Simulation summary

Ti₂SnC MAX phase / BLYP / bulk modulus B 118 GPa [experimental value: bulk modulus 152 GPa (MAX phase)]
cubanite (CuFe₂S₃) / HSE06+D3 (remark: D3 may have made this false) / bulk modulus B 70 GPa [experimental value: bulk modulus 55 GPa (orthorhombic cubanite, single crystal, 300 K, single-crystal XRD compression)]
BiCu3O2(SeO3)2Cl (Pmmn) / PBE+D3 / local spin moment on Cu 0.57 Bohr magnetons
monoclinic Cr1 O4 Sr1 (P2₁/c, #14) / PBEsol / unit-cell parameter b 7.370 Å / cell length c 8.535 Å / crystallographic angle β 126.29 deg [experimental value: a = 7.065, b = 7.376, c = 6.741 Å (monazite-type, P21/n setting, powder XRD, on the paper's own axes)]
orthorhombic Hg1 O4 S1 (Pmn2₁, #31) / PBEsol / lattice parameter a 6.571 Å / unit-cell parameter b 4.819 Å / cell length c 4.869 Å [experimental value: a = 6.572, b = 4.778, c = 4.812 Å (diffraction, on the paper's own axes)]
cubic Al2 Ca3 O12 Si3 (Ia3̄d, #230) / vdW-DF-cx / bulk modulus B 163 GPa [experimental value: bulk modulus 169 GPa (garnet, adiabatic)]
inverse spinel CuFe₂O₄ (Imma, #74) / B3LYP / lattice parameter a 5.833 Å / unit-cell parameter b 5.797 Å / cell length c 8.970 Å
tetragonal Ba2 Cl2 Cu3 O4 (I4/mmm, #139) / HSE06+D3 / atomic volume 18.3 Å^3/atom [experimental value: volume 19.10 Å³/atom (diffraction)]
C15 LuRh₂ (Fd3̄m, #227) / MACE-MPA-0 (a learned potential that was trained on PBE), at its own relaxed structure and not DFT's / atomic volume 17.6 Å^3/atom [experimental value: volume 17.04 Å³/atom (diffraction)]
chalcopyrite ZnSnP₂, geometry: r2SCAN / RPA / bulk modulus B 78 GPa [experimental value: bulk modulus 69.4 GPa (chalcopyrite, 298 K)]
B1 HfC / r²SCAN / atomic volume 12.5 Å^3/atom
CaFeSi₂O₆ hedenbergite / BLYP / local spin moment on Fe 3.42 Bohr magnetons
cubic InAs (F4̄3m, #216) / LDA / aggregate shear modulus 28.2 GPa / isotropic Young's modulus 73.1 GPa / orientation-averaged Poisson's ratio 0.297 / elastic modulus C11 84.3 GPa / elastic modulus C12 47.9 GPa / elastic modulus C13 47.9 GPa [experimental value: shear modulus 28 GPa, Young's modulus 76 GPa (polycrystal), Poisson's ratio 0.28 (polycrystal), C11 83.3 GPa, C12 45.26 GPa (single crystal, 293 K)]
orthorhombic Cs1 Gd1 Hg1 Se3 (Cmcm, #63) / optB88-vdW (remark: in its own antiferromagnetic order) / magnetic moment per atom 0.00 μB per atom
A-type Pr2O3 (P-3m1) / rVV10 (remark: 4f levels left out) / calculated Eg^dir 3.97 eV
BeAlSiO4(OH) (P21/c) / rev-vdW-DF2 / bulk modulus B 147 GPa [experimental value: bulk modulus 159 GPa (euclase, single crystal, isothermal, pressure derivative assumed 4, static compression)]
C15 HfZn₂ / revPBE+D3 / atomic volume 15.7 Å^3/atom [experimental value: volume 16.34 Å³/atom (diffraction)]
Ruddlesden-Popper Sr2TiO4 (I4/mmm) / HSE06 / calculated electronic band gap 3.57 eV [experimental value: band gap 3.25 eV (powder, photoelectrochemical photocurrent spectrum)]
cubic perovskite KMnF3 (Pm-3m) / RPBE / local spin moment on Mn 4.21 Bohr magnetons [experimental value: ordered moment 5 μB (perovskite, for Mn)]
β-Na₂S₂ / B3LYP / calculated Eg^dir 2.64 eV
rhombohedral B6 P1 (R3̄m, #166) / MS2 / heat of formation -0.33 eV atom⁻¹ [experimental value: formation enthalpy -129.7 kJ/mol (298 K, from white phosphorus; uncertainty up to 25 kcal/mol; assumed Debye temperature used, vapour equilibrium)]
cubic N2 O6 Sr1 (Pa3̄, #205) / revPBE+D3 / atomic volume 13.7 Å^3/atom [experimental value: volume 13.29 Å³/atom (173 K, diffraction)]
Si-I / r²SCAN / high-frequency dielectric constant 11.5 [experimental value: electronic permittivity 11.8 (298 K)]
orthorhombic Cr2 O4 Si1 (Fddd, #70) / r²SCAN+D4 / atomic volume 10.7 Å^3/atom [experimental value: volume 10.89 Å³/atom (diffraction)]